DFT results

Crystal & Space group & System & Functional & Remark & V/N [Å^3/atom] & experimental value \\
\hline
Mg₄ZnSSe₄ & P1, #1 & [001] axis strained uniaxially by -2% & PET-MAD-S 1.6+D3(BJ) (machine-learned potential) & - & 24 & - \\
tin titanium selenide Sn₂TiSe₆ & P3̄1m, #162 & - & rev-vdW-DF2 & - & 25 & - \\
HfTi2Cr2N5 & R3m & -2.4% biaxial strain in the (10-10) plane & DFT-PBEsol & - & 9 & - \\
rubidium scandium hafnium oxide RbScHf₂O₆ & P4/mmm, #123 & - & MACE-MPA-0 (machine-learned potential) & - & 15 & - \\
Cu₂HgSnS₂Se₂ & Fmm2, #42 & - & DFT-r2SCAN & - & 23 & - \\
Sc-Ag-Al compound Sc₅Ag₄Al & P4/mmm, #123 & - & DFT (LDA) & - & 19 & - \\
Cu-Co compound CuCo & Pmma, #51 & - & SevenNet-l3i5 (machine-learned potential) & - & 11 & - \\
Na₅CuO₂Te & P4/mmm, #123 & - & MACE-MPA-0 (machine-learned potential) & - & 21 & - \\
Ni-Pt compound NiPt₃ & P4/mmm, #123 & - & EAM (force field) & not the ground state & 14 & - \\
BaSiTe₃ & C2/m, #12 & - & DFT-r2SCAN & - & 37 & - \\
Fe2Si & P-62m & at 1.5 GPa & mBEEF & doubtful: it relaxed to a cell whose proportions differ from the given one's by over 8% & 11 & - \\
Ni-Cu-Al compound Ni₂CuAl₃ & P3m1, #156 & - & HSE03 & - & 13 & - \\
Li2HfZr3N6 & Cm & at 4 GPa & DFT-PBEsol & - & 11 & - \\
chromium molybdenum oxide CrMoO₆ & P4/mmm, #123 & under 7.5 GPa & DFT (LDA) & - & 12 & - \\
CsTaAs₂O₈ & C2/m, #12 & -1% (010) biaxial strain & DFT-PBEsol & - & 18 & - \\
Ti₄Si₃Ge & P2/m, #10 & [100] axis strained uniaxially by +3% & DFT-PBEsol & - & 15 & - \\
Co2Cu3In5 & P3m1 & at 4 GPa & SevenNet-l3i5 (machine-learned potential) & - & 17 & - \\
fergusonite LuNbO₄ & - & +1.5% (001) biaxial strain & DFT-PBEsol & - & 12 & - \\
C₁₂H₁₂N₂Te₂ & P1̄, #2 & - & r2SCAN+D3(BJ) & - & 11 & volume = 11.63 Å³/atom (93 K, diffraction) \\
Sr2Cu2ZrSe5 & C2/m & - & DFT-r2SCAN & - & 24 & - \\
Cu6AlSn & P-6m2 & - & GAM & - & 14 & - \\
titanium vanadium carbide TiV₃C₃ & R3m, #160 & -1.5% (0001) biaxial strain & CHGNet 0.3.0 (machine-learned potential) & - & 10 & - \\
C2H6Br5SeTa & Cmc21 & +1.6% biaxial strain in the (100) plane & r2SCAN+D3(BJ) & - & 20 & - \\
cadmium tin oxide Cd₂Sn₃O₈ & C2/m, #12 & - & DFT-r2SCAN & - & 14 & - \\
Ti-Pt-Al compound Ti₄PtAl₅ & P4/mmm, #123 & - & DFT-r2SCAN & - & 16 & - \\
Ag-Sn-Bi compound AgSnBi & F4̄3m, #216 & - & DFT-r2SCAN & - & 28 & - \\
PbHg2SeTe2 & Cm & - & PET-OMAD-S (machine-learned potential) & - & 35 & - \\
L12 TiPd₃ & Pm3̄m, #221 & - & HISS & - & 15 & volume = 13.94 Å³/atom (diffraction) \\
vanadium molybdenum sulfide VMo₂S₄ & C2/m, #12 & [001] axis strained uniaxially by -1.2% & SevenNet-l3i5 (machine-learned potential) & - & 16 & unstrained VMo2S4 (C2/m): volume = 16.03 Å³/atom (diffraction) \\
Co-Ni-Al compound CoNi₅Al & I4mm, #107 & - & PET-OMat-S (machine-learned potential) & - & 11 & - \\
PbGe₃C & Imm2, #44 & - & MACE-MPA-0 (machine-learned potential) & - & 20 & - \\
PdCoNiAuIn₆ & Pm, #6 & - & DFT-PBEsol & - & 19 & - \\